rVV10 run on SnHf₂S₄Se₂ (Cm) finished: mean electron effective mass = 0.57 m_e
HSE run on Ti₂BiKO₆ (Pmm2) finished: theoretical band gap = 4.44 eV; vs measured: K0.5Bi0.5TiO3 (alloy, P4mm): optical gap 3.01 eV (ceramic, direct, UV-visible)
r²SCAN run on α-GeTe (R3m), +1% biaxial strain in the (0001) plane finished: lattice constant a = 4.229 Å, lattice constant c = 10.94 Å, density = 5.888 g/cm³, mean distance to the nearest neighbour = 2.829 Å, shortest distance from Te to its first shell of neighbours = 2.829 Å, longest distance from Te to its first shell of neighbours = 3.298 Å; vs measured: unstrained GeTe (R3m): a = 4.162, c = 10.672 Å (polycrystal, 295 K, XRD), density 6.2 g/cm³
HSEsol run on Ba4MnZn3Ge4 (I-42m) finished: density of states within about 0.4 eV of the Fermi level = 0.126 states/eV per atom, spin polarisation near the Fermi level = 20.78 %, largest spin moment on one atom = 4.395 μB